Simulation summary

Q: What does DFT (LDA) give for copper chromium diselenide (R3m) (at 15 GPa)?
A: The net spin moment is 0.70 μ_B/atom.

Task: estimate the DFT (r2SCAN) result for CrHfAs₂ (P3̄m1).
Answer: lattice parameter a 3.708 Å, c 6.210 Å, density 8.541 g/cm³, avg. NN distance r_NN 2.609 Å, shortest center-to-vertex distance in the Cr coordination polyhedron 2.571 Å and longest center-to-vertex distance in the Cr coordination polyhedron 2.571 Å

Q: What does DFT (PBEsol) give for ScKTe₂ (P4̄2₁m) (remark: doubtful)?
A: The effective mass of electrons is 0.58 m_e.

Q: What does DFT (PBEsol) give for La₂Ru₂GeSi (P4mm) (remark: without LO-TO splitting)?
A: The ω_max(Γ) is 347 cm^-1.

Task: estimate the DFT (r2SCAN) result for Rb2AuCuSe2 (C2/m) (+2% uniaxial strain along [100]).
Answer: theoretical minimum direct band gap 1.712 eV

Task: estimate the DFT (PBEsol) result for NbTi₂Ru₃ (P4/mmm) (using the ZrTi₂Ru₃ cell parameters).
Answer: electronic density of states near the Fermi level (within about 0.2 eV) 0.643 states/eV per atom

Q: What does PET-OMAD-S (machine-learned potential) give for CuAl₅ (Pmmm)?
A: The bulk modulus B_0 is 88 GPa.

Task: estimate the PET-OMAD-S+D3(BJ) (machine-learned potential) result for Sr2ZnNBi (P21/m).
Answer: lowest zone-center optical phonon frequency (negative if imaginary) 43.87 cm^-1, average lattice thermal conductivity at 300 K 2.165 W/(m·K) and mean κ_lat of the monoisotopic crystal at T = 300 K 2.175 W/(m·K)

Task: estimate the hybrid DFT (HSE06) result for La2GaGe (Fm-3m) (remark: without LO-TO splitting).
Answer: ω_max(Γ) 133 cm^-1

Task: estimate the hybrid DFT (HSE06) result for K₂OsO₂Br₃Cl (Fmm2).
Answer: mean atomic volume 27.9 Å³ per atom

Experimentally, unstrained SrAl2O4 (P21) has a volume of 13.71 Å³/atom (diffraction).
Q: What does PET-OMat-S (machine-learned potential) give for strontium aluminate (C2) ((010)-plane biaxial strain: +0.75%)?
A: The mean atomic volume is 14.4 Å³ per atom.

Task: estimate the HSE06+D3(BJ) result for Ti2AsS2 (C2/m).
Answer: mean atomic volume 17.2 Å³ per atom

Q: What does r2SCAN+D3(BJ) give for WSnS₄ (P6̄m2)?
A: The density is 5.936 g/cm³, the avg. NN distance r_NN is 2.494 Å, the lattice parameter a is 3.366 Å, the c is 12.28 Å and the mean Sn-site bond distance (CN = 6) is 2.535 Å.

Q: What does SOGGA give for In₂GeO (I4̄2d)?
A: The mean atomic volume is 21.3 Å³ per atom.

Task: estimate the hybrid DFT (HSE06) result for A15 Ti3Hg (Pm-3n).
Answer: theoretical bandgap 0.00 eV

Q: What does DFT (PBEsol) give for Ca₂CoO₃ (P3̄m1) (using the Ca₂MnO₃ cell parameters)?
A: The net spin moment is 0.50 μ_B/atom.

Q: What does DFT (r2SCAN) give for ordered Mg₀.₅Zn₀.₅Se (Pmn2₁)?
A: The one-third of the trace of the high-frequency dielectric tensor is 5.052 and the orientationally averaged refractive index in the long-wavelength limit is 2.248.

Q: What does DFT (PBEsol) give for KAgZrF₆ (P312)?
A: The elastic stiffness coefficient c33 is 19.20 GPa, the elastic stiffness coefficient c44 is 9.99 GPa, the isotropic Poisson ratio (VRH) is 0.345, the v_L (polycrystal) is 3.020 km/s, the transverse acoustic velocity v_T in polycrystalline form is 1.469 km/s and the Debye temperature from elastic constants is 185.5 K.

Q: What does hybrid DFT (HSE06) give for Sn₅GeSi₄C₂ (Cm) ((001)-plane biaxial strain: -1%)?
A: The theoretical bandgap is 0.00 eV.

Task: estimate the PET-MAD-S 1.6 (machine-learned potential) result for NbWSiC₃ (P3m1).
Answer: ΔE_f 0.15 eV per atom

Q: What does r2SCAN+D3(BJ) give for TiPtS₂Se₂ (P3̄m1) (at 3 GPa) (remark: without LO-TO splitting)?
A: The ω_max(Γ) is 354 cm^-1.

Task: estimate the DFT (r2SCAN) result for zinc-blende SiGe (F-43m) (at 1.5 GPa).
Answer: lattice parameter a 5.512 Å, density 3.994 g/cm³, avg. NN distance r_NN 2.387 Å, shortest center-to-vertex distance in the Ge coordination polyhedron 2.387 Å, longest center-to-vertex distance in the Ge coordination polyhedron 2.387 Å and volume change -1.685 %

Task: estimate the hybrid DFT (HSE06) result for Cs3SO4Cl (P-43m).
Answer: ΔE_f -1.86 eV per atom

Task: estimate the MACE-MPA-0 (machine-learned potential) result for CaLi2As2 (P-3m1).
Answer: mean atomic volume 21.2 Å³ per atom